PBE predicts that Ta3WO8 (space group Pmmm) (+1.6% uniaxial deformation along [100]) has a DOS within ~0.4 eV of EF of 0.464 states/eV per atom, a strain energy of 2.609 meV/atom and an axial stress under uniaxial loading (tensile positive) of 4.274 GPa.
SevenNet-l3i5 (machine-learned potential) predicts that PtCoW2 (space group Pmm2) has a frequency of the lowest Γ-point optical mode (negative values denote imaginary frequencies) of 28.07 cm^-1.
HSE03 gives a sheet of SnZrTiS6 an EA of 5.8 eV.
PBEsol gives Pd3Pt3Fe2 (space group P4mm) (biaxial ε∥ = +0.8%, (001) plane) (remark: doubtful) a strain energy of 1.466 meV/atom.
PBE gives AlGaMgO4 (space group Imma) a theoretical E_gap of 3.7 eV.
PBE gives ordered Hf0.5Zr0.5C (space group P4/mmm) a density of 9.517 g/cm^3, a mean nearest-neighbour distance of 2.340 Å, a lattice parameter a of 3.310 Å, a lattice parameter c of 4.679 Å and a mean bond length between the Zr site and its 6 nearest neighbours of 2.340 Å.
As measured, unstrained Y2O2S (P-3m1) has a band gap of 4.8 eV. LDA gives hexagonal Y2O2S (space group P-3m1) (+1% biaxial strain in the (11-20) plane) a theoretical E_gap of 2.7 eV.
AM05 gives TiSnO4 (space group F-43m) an E_form of -2.1 eV per atom.
HSEsol predicts that AlFeBi2O6 (space group R3) (-1.5% uniaxial deformation along [0001]) (remark: not the ground state) has a maximum atom-resolved spin moment of 4.185 μB.
PBEsol gives InGaPSb (space group Pmm2) (+0.8% biaxial strain in the (010) plane) a strain energy of 1.146 meV/atom and a mean biaxial stress (tension positive) of 0.905 GPa.
Experimentally, YKS2 (R-3m) has a band gap of 4.01 eV (doped, band edge in photoluminescence excitation). HSE06@PBE predicts that YKS2 (space group R-3m) (-1.5% uniaxial deformation along [1-100]) has a theoretical E_gap of 3.4 eV.
r2SCAN gives ZrSnO3 (space group R3m) an atomic volume of 15 Å³ per atom.
As measured, unstrained BaTiO3 (tetragonal, P4mm) has a band gap of 3.2 eV (approximate). GW (G0W0 from PBEsol) gives tetragonal BTO (space group P4mm) (-1% uniaxial deformation along [001]) a theoretical E_gap of 3.4 eV.
PET-OMAD-S+D3(BJ) (machine-learned potential) predicts that KRbY2Cd2As4 (space group Cm) (+1.5% biaxial strain in the (001) plane) has an atomic volume of 26 Å³ per atom.
PW91 predicts that MoBiCrSb3 (space group Pm) (-1.2% uniaxial deformation along [100]) has a DOS within ~0.2 eV of EF of 0.416 states/eV per atom, an electron spin polarization in an energy window around EF of -33.63 % and a maximum atom-resolved spin moment of 3.540 μB.
PBEsol predicts that Pd2Pt2GeSi3 (space group Pm) (biaxial ε∥ = +1%, (001) plane) has a DOS within ~0.2 eV of EF of 0.238 states/eV per atom, a strain energy of 2.162 meV/atom and a mean biaxial stress (tension positive) of 2.338 GPa.
PET-MAD-S 1.6 (machine-learned potential) gives ordered Si0.5Ge0.375Sn0.125 (space group Pm) (biaxial ε∥ = -0.75%, (100) plane) an atomic volume of 22 Å³ per atom.
PBEsol gives CuNi (space group Pm-3m) a density of 9.355 g/cm^3, a mean nearest-neighbour distance of 2.415 Å, a lattice parameter a of 2.789 Å and a mean bond length between the Cu site and its 8 nearest neighbours of 2.415 Å.
PBEsol gives ordered Ga0.25Al0.75N (space group Cm) (biaxial ε∥ = -0.5%, (001) plane) a hole effective mass (harmonic mean over directions) of 0.672 mₑ, a strain energy of 0.687 meV/atom and a mean biaxial stress (tension positive) of -1.944 GPa.
PBEsol gives SnZnAu2S4 (space group I-42m) an E_form of -0.2 eV per atom.
PET-OMat-S (machine-learned potential) predicts that PtTi3Si4 (space group Pm) has a bulk modulus B of 139 GPa.
In the lab, AgBr (phase not stated) shows a smallest direct gap of 4.44 eV (4.2 K, exciton peak plus binding energy, optical absorption). PBEsol predicts that B3 silver bromide has a theoretical smallest direct gap of 0.878 eV.
In the lab, ZrCl (R-3m) shows a volume of 22.37 Å³/atom (diffraction). PBE+D3(BJ) predicts that zirconium monochloride (space group R-3m) has an atomic volume of 22 Å³ per atom.
In experiments on Cs2SnCl6 (Fm-3m), the volume is 30.97 Å³/atom (diffraction). PBE predicts that vacancy-ordered double perovskite cesium tin(IV) chloride (space group Fm-3m) has an atomic volume of 35 Å³ per atom.
PBE gives HgMn2O4 (space group C2/c) a mean bond length between the Hg site and its 4 nearest neighbours of 2.249 Å.
PBEsol gives NbBiSr2O6 (space group P4/mmm) an E_form of -2.4 eV per atom.
PBE predicts that ordered Ta0.2Nb0.8N (space group P-6m2) (biaxial ε∥ = +2.4%, (11-20) plane) has a theoretical E_gap of 0.0 eV.
HSE06@PBE predicts that a sheet of LaLuGeI2 (+2.4% biaxial strain in its plane) has a theoretical E_gap of 0.9 eV.
PBE gives VTiO3 (space group R3c) (biaxial ε∥ = -1%, (10-10) plane) a maximum atom-resolved spin moment of 1.796 μB, a strain energy of 2.139 meV/atom and a mean biaxial stress (tension positive) of -3.075 GPa.
PBE0@PBE predicts that CdSrS2O8 (space group Amm2) has a theoretical E_gap of 5.8 eV.
PBE predicts that ordered NiGe0.5Si0.5 (space group P21) (biaxial ε∥ = -2.4%, (001) plane) has a theoretical E_gap of 0.0 eV.
LDA gives Ga3NAs2 (space group P3m1) a density of 5.656 g/cm^3, a mean nearest-neighbour distance of 2.183 Å, a lattice parameter a of 3.710 Å, a lattice parameter c of 9.186 Å and a mean bond length between the N site and its 4 nearest neighbours of 2.130 Å.